We ran PBEsol on Mo6PtAl [Pm-3] (remark: without LO-TO splitting) and found that its top zone-centre optical mode is 336 1/cm. When Ba2IrZnO6 [Fm-3m] is calculated with PET-OMat-S (machine-learned potential) (remark: not the ground state; without LO-TO splitting), the top zone-centre optical mode is 702 1/cm. We ran MACE-MPA-0 (machine-learned potential) on Pt2Te [P6_3/mmc] (remark: without LO-TO splitting) and found that its top zone-centre optical mode is 166 1/cm. We ran r²SCAN on AlGa2Sb3 [P3m1] (remark: without LO-TO splitting) and found that its top zone-centre optical mode is 329 1/cm. We ran MACE-MPA-0 (machine-learned potential) on GaPtHfLi [F-43m] (remark: without LO-TO splitting) and found that its top zone-centre optical mode is 407 1/cm. When AuTaO3 [R-3c] is calculated with HSE06 (remark: without LO-TO splitting), the top zone-centre optical mode is 902 1/cm. We ran PBEsol on Zr4RuAlC2 [P-6m2] (remark: without LO-TO splitting) and found that its top zone-centre optical mode is 558 1/cm. When Ti3La4O12 [R-3] ((0001) plane strained biaxially by +2.25%) is calculated with PBEsol (remark: without LO-TO splitting), the top zone-centre optical mode is 710 1/cm. When W3RuCN3 [Amm2] is calculated with PBEsol (remark: without LO-TO splitting), the top zone-centre optical mode is 670 1/cm. We ran HSE06 on Pt2PdBaO6 [Cmmm] (at the lattice parameters of SrPdPt2O6) (remark: without LO-TO splitting) and found that its top zone-centre optical mode is 802 1/cm. When GaIn4As5 [Imm2] is calculated with PET-OMat-S (machine-learned potential) (remark: without LO-TO splitting), the top zone-centre optical mode is 228 1/cm. In the lab, In0.8Ga0.2As (alloy, F-43m) shows a highest zone-centre phonon of 250 cm⁻¹ (far-infrared reflectivity). When dimanganese nitride (Mn2N) [P6_3/mmc] ((0001) plane strained biaxially by +2.4%) is calculated with MACE-MPA-0 (machine-learned potential) (remark: without LO-TO splitting), the top zone-centre optical mode is 406 1/cm.